monoclinic Ti₂Te₃ (space group C2/m, No. 12), (010) surface plane, d_slab = 3.7 Å by HSE06 -> calculated smallest direct gap 1.168 eV
tetragonal lithium hexafluorogermanate (space group P4₂/mnm, No. 136), (100) surface plane, d_slab = 9.2 Å by HSE06 -> calculated smallest direct gap 5.675 eV
2H-copper aluminum oxide (space group P6₃/mmc, No. 194), (101̄0) surface plane, d_slab = 12.3 Å by LDA -> calculated smallest direct gap 2.108 eV
orthorhombic SiP2 (space group Pnma), sheet, 3 layers by HSE06+D3(BJ) -> calculated smallest direct gap 2.032 eV, directional harmonic mean hole mass ⟨1/mh*⟩⁻¹ 0.788 m0; vs experiment: bulk SiP2 (orthorhombic layered, Pnma): smallest direct gap = 2.26 eV (polarisation-resolved reflectance contrast)
triclinic AgSeO₃ (space group P1̄, No. 2) by HSE12s -> calculated smallest direct gap 0.867 eV
tetragonal RbNa₂TaSe₄ (space group I4̄2m, No. 121), (100) surface plane, d_slab = 11.3 Å by r²SCAN+D3(BJ) -> calculated smallest direct gap 2.286 eV
tetragonal ordered HgS₀.₅Se₀.₅ (space group I4̄2d, No. 122), (110) surface plane, d_slab = 12.7 Å by HSE06 -> calculated smallest direct gap 1.063 eV
La2ReO5 (space group I4/m), (100) surface, 8.9 Å film by HSE06 -> calculated smallest direct gap 1.839 eV
monoclinic strontium zirconate (space group C2/c, No. 15), (110) surface plane, d_slab = 11.1 Å by MS-B86bl -> calculated smallest direct gap 2.691 eV
monoclinic LiTlCl₄ (space group C2/m, No. 12), nanosheet, 1L nanosheet by optB86b-vdW -> calculated smallest direct gap 2.473 eV
AlVO4 (space group Cmcm), (110) surface, 9.1 Å film by HSE06 -> calculated smallest direct gap 2.873 eV
cobaltite (cobalt sulfarsenide), (010) surface plane, d_slab = 5.5 Å by HSE06 -> calculated smallest direct gap 1.292 eV